Calculated properties

Compound, Space group, System, Functional, Mean atomic volume [A^3/atom], expt.
trigonal thallium nickel aluminum fluoride TlNiAlF6, "P312, no. 149", under biaxial strain of +3.6% in the (0001) plane, PBEsol+U, 15.6, -
monoclinic Sr6TeS4Se, "C2/m, no. 12", -, PBEsol, 28.7, -
hexagonal ZrNiGa intermetallic, "P63/mmc, no. 194", -, HSE06, 15.9, -
CS2, P42/mnm, at 4 GPa, LDA, 18.4, -
rhombohedral V9Re4 intermetallic, "R-3m, no. 166", -, PBEsol, 13.3, -
BeHg3SeTe3, Amm2, -, MS2, 29.7, -
rhombohedral HgIn4P4Te, "R3m, no. 160", -, PBEsol, 27.0, -
VRh8, I4/mmm, at 3 GPa, PBEsol, 13.3, -
cubic Cu3PS4, "P-43m, no. 215", -, r2SCAN, 17.1, Cu3PS4 (Pmn21): volume = 17.52 Å³/atom (diffraction)
Fe3Pd, Cmmm, -, EAM (force field), 12.4, Fe3Pd (Pm-3m): volume = 13.91 Å³/atom (diffraction)
tetragonal C4H8I4Sn, "P-421c, no. 114", P = 1.5 GPa, optPBE-vdW, 17.6, "C4H8I4Sn (P-421c) at ambient pressure: volume = 19.25 Å³/atom (298 K, diffraction)"
Pb2CSn, Ama2, +0.5% biaxial strain in the (001) plane, PBEsol, 25.3, -
trigonal titanium vanadium indium germanide TiV3In2Ge2, "P3m1, no. 156", -, r2SCAN, 17.7, -
triclinic C9H6FNO3Te, "P-1, no. 2", -, HSE06+D3, 11.2, -
tetragonal lutetium scandium silicide LuScSi, "I4/mmm, no. 139", under biaxial strain of -3% in the (001) plane, rMS-RPBEl, 20.9, -
tetragonal Ta3Cr2 intermetallic, "I4/mmm, no. 139", under biaxial strain of +3.6% in the (001) plane, r2SCAN, 16.0, -